Calculated properties

Within HSE06, ScCeSb (I4/mmm) is found to have a density of states within about 0.2 eV of the Fermi energy of 0.905 states/eV per atom, an electron spin polarization in an energy window around E<sub>F</sub> of 48.30 % and a maximum atom-resolved spin moment of 1.041 μB. Sc2Cu2Sn (Cmmm) was studied in r2SCAN+SOC, where its V/N equals 18.2 Å3/atom. a D1a Ni<sub>4</sub>W(101) slab (9.0-Å-thick slab) was studied in PBEsol, where its E<sub>surf</sub> equals 3.22 J/m^2. Within HSE06, BaV2P2 (I4/mmm) is found to have a density of states within about 0.4 eV of the Fermi energy of 0.479 states/eV per atom. Within r2SCAN, substitutional germanium on the oxygen site (Ge<sub>O</sub>) (2-fold site) in beta-zinc molybdate (12.5% Ge-doped) is found to have a total spin moment m<sub>s</sub> of the cell of 2 μB. an ordered Cd<sub>0.8</sub>Hg<sub>0.2</sub>Te(100) slab (I-4m2) (4.6-Å-thick slab) was studied in rev-vdW-DF2, where its theoretical smallest direct gap equals 1.857 eV. Experimentally, bulk Cd0.8Hg0.2Te (alloy, F-43m) has a band gap of 1.05 eV (300 K, optical transmission). Substitutional tin on the gallium site (Sn<sub>Ga</sub>) in GaHg<sub>2</sub>CuSe<sub>4</sub> (I-4) (1 out of 5) was studied in r2SCAN+rVV10, where its substitution energy E<sub>sub</sub> equals 1.41 eV. Within HSEsol, the (110) surface of Co3Pt5 (P4/mmm) (7.6 Å film) (remark: doubtful: the cells may be in different spin or electronic states, so their differences needn't come from the stated change) is found to have a magnetic moment per atom of 1.10 μ_B/atom. A neutral iridium-on-titanium antisite (Ir<sub>Ti</sub>) in IrTi<sub>2</sub>CaO<sub>8</sub> (Cmmm) (24-atom host supercell, chemical potentials taken from the elemental phases) was studied in SevenNet-0 (machine-learned potential), where its defect formation enthalpy ΔH<sub>f</sub> equals 6.37 eV. TaZr<sub>2</sub>S<sub>6</sub> (C2/m) was studied in HSE06+D3(BJ), where its density of states within about 0.2 eV of the Fermi energy equals 0.245 states/eV per atom. Within TASK, substitutional arsenic on the nitrogen site (As<sub>N</sub>) in AgH<sub>4</sub>WNS<sub>4</sub> (I-4) (1 out of 4) is found to have a strong-absorption edge at α = 10 × 10⁴ cm⁻¹ of 2.481 eV, a reflectivity at 589 nm of 21.49 %, a refractive index at a wavelength of 589 nm of 2.729, an imaginary part of the refractive index at 589 nm of 0.000, a refractive index at a wavelength of 193 nm of 1.940 and an imaginary part of the refractive index at 193 nm of 1.224. The (10-10) surface of Ca3NiAl3Si2 (P-62m) (17.7 Å film) was studied in SCAN+rVV10 (remark: doubtful: it includes the strain energy of another functional's geometry), where its E<sub>surf</sub> equals 1.25 J/m^2.